Calculated properties

BaSiH2 [Pnma] / HSE06 / calculated smallest valence-to-conduction band separation at the same k-point 0.46 eV
CaMnAs2 [P2_1/m] / r²SCAN / theoretical density 4.78 g/cm3 / energy relative to competing phases 1 meV per atom / crystal binding energy relative to isolated atoms 3.67 eV/atom / electronic density of states at the Fermi level N(E_F) 0.06 per eV per atom
Ag2NO3 [I-42m] / HSE06 / calculated smallest valence-to-conduction band separation at the same k-point 2.22 eV
CeOs4B4 [P4_2/nmc] / PBE / E_form -0.32 eV/atom
KLaO2 [R-3m] / r²SCAN / magnetization M 0.00 μB/atom
silver pertechnetate (AgTcO4) [I4_1/amd] / r²SCAN / V/N 15.4 Å^3/atom; vs experiment: AgTcO4 (I41/a): volume 13.84 Å³/atom (100 K, diffraction)
Sr5Ni3O12 [P-1] / r²SCAN+U / theoretical density 5.09 g/cm3 / energy relative to competing phases 113 meV per atom
Ba2NiPoO6 [Fm-3m] / PBE0 / calculated bandgap 1.72 eV
K2LiCoH6 [Fm-3m] / r²SCAN / calculated bandgap 2.06 eV
Na2PdH4 [P4/mmm] / DD-r²SCANH with spin-orbit coupling / lowest direct band-to-band transition energy minus band gap in DD-r2SCANH 0.51 eV
Zr2O3Se [P-3m1] / r²SCAN / theoretical density 5.81 g/cm3 / crystal binding energy relative to isolated atoms 6.88 eV/atom
SrAu2Ga2 [Pmmn] / r²SCAN / theoretical density 9.51 g/cm3 / energy relative to competing phases 30 meV per atom / crystal binding energy relative to isolated atoms 3.47 eV/atom / electronic density of states at the Fermi level N(E_F) 0.39 per eV per atom
Cu2MgO3 [Pmmn] / r²SCAN / E_form -1.47 eV/atom
ZrIn4 [Cmmm] / r²SCAN / E_form -0.19 eV/atom
BaHgSn [Pnma] / r²SCAN / theoretical density 7.97 g/cm3 / energy relative to competing phases 24 meV per atom / crystal binding energy relative to isolated atoms 2.60 eV/atom / electronic density of states at the Fermi level N(E_F) 0.17 per eV per atom
Al2AsTe [P6_3/mmc] / r²SCAN / magnetization M 0.00 μB/atom
CsBaBi [Pnma] / r²SCAN+rVV10 / K_0 17 GPa
GdCu6O8Cl [Fm-3m] / r²SCAN / ΔE for O2 release 1.34 eV per molecule / relative mass loss Δm/m_0 for the first O2 release step 2.3 %
LuAl2F9 [P-3m1] / r²SCAN / theoretical density 3.98 g/cm3 / energy relative to competing phases 45 meV per atom / crystal binding energy relative to isolated atoms 5.62 eV/atom
CaAlSi [I4_1md] / r²SCAN / K_0 65 GPa
Cs2KAlF6 [P1] / r²SCAN / magnetization M 0.00 μB/atom
Na4BaO3 [I-4m2] / r²SCAN / magnetization M 0.00 μB/atom
TlMgVO4 [P31c] / r²SCAN / theoretical density 4.72 g/cm3 / crystal binding energy relative to isolated atoms 5.20 eV/atom
NiFe3O5F [P21/c] / r²SCAN+U / theoretical density 5.26 g/cm3 / energy relative to competing phases 32 meV per atom